First-principles data

We ran GGA-PBEsol on Hg4SSe2Te (Cmmm, no. 65) and found that its volume is 23.2 Å^3/atom.

We ran PET-OMat-S (machine-learned potential) on ScAl4Sb3P2 (P1) and found that its volume is 27.0 Å^3/atom.

We ran PET-OMAD-S+D3(BJ) (machine-learned potential) on KLaCs2I6 (R3, no. 146) (remark: doubtful: it relaxed to a cell whose proportions differ from the given one's by over 8%) and found that its volume is 45.0 Å^3/atom.

As measured, MgTe2 (Pa-3) has a volume of 28.89 Å³/atom (diffraction). When MgTe2 (Pnnm, no. 58) is calculated with r²SCAN, the volume is 30.5 Å^3/atom.

We ran GGA-PBEsol on Ba2LaFeO6 (Fm-3m, no. 225) (remark: not the ground state) and found that its volume is 14.4 Å^3/atom.

We ran HISS on Ag3AsSe4 (P-43m, no. 215) and found that its volume is 26.4 Å^3/atom.

When BaAs2 (Pc) is measured, the volume is 28.99 Å³/atom (diffraction). We ran OFR2 on BaAs2 (C2/c, no. 15) and found that its volume is 27.9 Å^3/atom.

When ZrPt3 (Pm-3m) is measured, the volume is 15.88 Å³/atom (diffraction). We ran BEEF-vdW on Cu3Au-type ZrPt3 and found that its volume is 16.8 Å^3/atom.

We ran HSE06 on TaWRu (Amm2, no. 38) and found that its volume is 15.7 Å^3/atom.

We ran GGA-PBEsol on HfTaZrSi6 (P2, no. 3) and found that its volume is 15.4 Å^3/atom.

When Sc2TeSe (P-6m2) (+3% uniaxial strain along [0001]) is calculated with GGA-PBEsol, the volume is 22.2 Å^3/atom.

When MgAg2GeSe4 (I-4, no. 82) (uniaxially strained by -0.8% along [100]) is calculated with GGA-PBEsol, the volume is 25.2 Å^3/atom.

Experiment gives TiIr3 (Pm-3m) a volume of 14.36 Å³/atom (diffraction). We ran TPSS on L12 TiIr3 (Pm-3m) and found that its volume is 14.4 Å^3/atom.

When CsK2InCl6 (R3, no. 146) is calculated with r²SCAN, the volume is 34.6 Å^3/atom.

We ran r²SCAN on Cs3SO4Br (P-43m, no. 215) and found that its volume is 30.9 Å^3/atom.

We ran LDA on H (P63/mmc) (at 4 GPa) and found that its volume is 5.3 Å^3/atom.

Experimentally, SF6 (C2/m) has a volume of 12.64 Å³/atom (diffraction). We ran MACE-MPA-0+D3(BJ) (machine-learned potential) on body-centered cubic SF6 and found that its volume is 14.8 Å^3/atom.

When CoPd5 (P-62m, no. 189) is calculated with PET-OMat-S (machine-learned potential), the volume is 14.8 Å^3/atom.

When ScGeSe3 (Cmc21) is calculated with r2SCAN+rVV10, the volume is 23.9 Å^3/atom.

We ran TM on InZrAg (P63/mmc, no. 194) and found that its volume is 20.0 Å^3/atom.

When Lu3O4Br (P4/mmm, no. 123) is calculated with rMS-RPBEl, the volume is 17.1 Å^3/atom.

We ran GGA-PBEsol on La2PtAl3 (R-3m, no. 166) and found that its volume is 20.6 Å^3/atom.

We ran GGA-PBEsol on BaCu2HfSe4 (I222, no. 23) and found that its volume is 25.5 Å^3/atom.

Experimentally, unstrained SrRuO3 (Pnma) has a volume of 12.08 Å³/atom (diffraction). We ran PET-OMat-S (machine-learned potential) on SrRuO3 (I4/mcm) (-1% biaxial strain in the (110) plane) and found that its volume is 12.3 Å^3/atom.